Q: What does GGA-PBEsol give for a 2D slab of Mn2P2S3Te3 (+4% in-plane biaxial strain)?
A: The density of states within about 0.2 eV of the Fermi energy is 0.395 states/eV per atom, the spin polarization ratio near the Fermi energy is 62.35 %, the largest local spin magnetic moment μ_spin is 3.854 μ_B, the strain energy is 22.83 meV atom⁻¹ and the avg. in-plane σ2D (tension > 0) is 2.595 N/m.

Task: estimate the DFT-LDA result for Cd4S3Se [Amm2] (+3% uniaxial deformation along [010]).
Answer: calculated band gap 0.47 eV

Task: estimate the GGA-PBE result for GaVC2 [P6_3mc].
Answer: bulk elastic modulus 160 GPa

Task: estimate the PBE+D3(BJ) result for ZnSiN2 [R3m] (remark: doubtful).
Answer: mean high-frequency relative permittivity 6.024

Task: estimate the DFT-LDA result for GeSn3S5Se3 [Pm] (+1.6% biaxial strain in the (001) plane) (remark: doubtful: the gap is so narrow that the bands may be inverted).
Answer: reciprocal of the direction-averaged inverse hole effective mass 0.506 m0

Q: What does GGA-PBE give for LaTiSbO6 [P312]?
A: The cell length a is 5.273 angstrom, the lattice parameter c is 5.209 angstrom, the density is 5.355 g/cm^3 and the mean nearest-neighbour (NN) spacing is 2.043 angstrom.

Task: estimate the GFN1-xTB (tight binding) result for W2Mo2SSe7 [Pm] ((001)-plane biaxial strain: +3%) (remark: doubtful: it relaxed to a cell whose proportions differ from the given one's by over 8%).
Answer: reciprocal of the direction-averaged inverse hole effective mass 0.572 m0, strain energy 18.44 meV atom⁻¹ and mean biaxial stress (tension positive) 4.917 GPa

Task: estimate the GGA-PBEsol result for VPtTe4 [P2/m].
Answer: shortest V–X distance (X in the first shell) 2.680 angstrom and distance from vanadium to the furthest atom in its first coordination sphere 2.711 angstrom

Task: estimate the PET-OMat-S (machine-learned potential) result for Ag2Se [I4/mmm] (-1% biaxial strain in the (001) plane).
Answer: average volume per atom 22.3 Å³ per atom
Experimentally, unstrained Ag2Se (P212121) has a volume of 19.80 Å³/atom (diffraction).

Q: What does r2SCAN meta-GGA give for Mn2Ir3Ni3 [P4mm]?
A: The average volume per atom is 12.6 Å³ per atom.

Task: estimate the GGA-PBEsol result for NaMgF3 [Pnma].
Answer: minimum optical phonon frequency ω_min at the Γ point (imaginary modes negative) 89.77 cm⁻¹, mean high-frequency relative permittivity 1.988 and long-wavelength refractive index n∞ averaged over polarisation directions 1.410
As measured, it has a refractive index of 1.364 (neighborite, at 589 nm, mean, nearly isotropic).

Task: estimate the GGA-PBE result for CaEuAl8 [Cmmm].
Answer: net magnetic moment μ 0.69 μ_B/atom

Q: What does GGA-PBEsol give for MnPtNi2 [Pmm2] ((001)-plane biaxial strain: -1%)?
A: The average volume per atom is 12.2 Å³ per atom.

Q: What does GGA-PBEsol give for GaAl3Sb4 [Cm]?
A: The minimum optical phonon frequency ω_min at the Γ point (imaginary modes negative) is 44.88 cm⁻¹.

Task: estimate the GGA-PBEsol result for half-Heusler MgCuSb ((001)-plane biaxial strain: -1.5%).
Answer: density 6.038 g/cm^3, mean nearest-neighbour (NN) spacing 2.656 angstrom, shortest Mg–X distance (X in the first shell) 2.656 angstrom, distance from magnesium to the furthest atom in its first coordination sphere 2.656 angstrom and strain along the (001) plane normal 1.353 %

Q: What does GGA-PBE give for AlInN2 [R-3m]?
A: The density is 6.579 g/cm^3, the mean nearest-neighbour (NN) spacing is 2.158 angstrom, the cell length a is 3.103 angstrom, the lattice parameter c is 15.42 angstrom and the average Al-site bond length (6 nearest neighbors) is 2.106 angstrom.